Computed values

| Formula | Symmetry | expt. | Theory | Remark | Calculated Eg^dir [eV] |
|---|---|---|---|---|---|
| PbSnO₄ | P2/c, No. 13 | - | hybrid DFT (HSE06) | - | 1.48 |
| TbBS₃ | Pna2₁, No. 33 | - | hybrid DFT (HSE06) | 4f levels left out | 3.37 |
| MgO | - | band gap 7.6 eV | hybrid DFT (HSE06) | - | 6.61 |
| MgGeBr₄ | R3̄m, No. 166 | - | hybrid DFT (HSE06) | - | 3.37 |
| Tl2HgSnTe4 | I-42m | - | hybrid DFT (HSE06) | - | 0.81 |
| ordered AgI₀.₅Br₀.₅ | R3̄m, No. 166 | - | hybrid DFT (HSE06) | - | 1.87 |
| Li₄SiTe₂S₂ | Pnma, No. 62 | - | DFT (r2SCAN) | - | 2.11 |
| beta-GaO(OH) | - | GaO(OH) (Pnma): band gap 4.9 eV (nanostructure, UV-vis absorption) | hybrid DFT (HSE06) | - | 5.20 |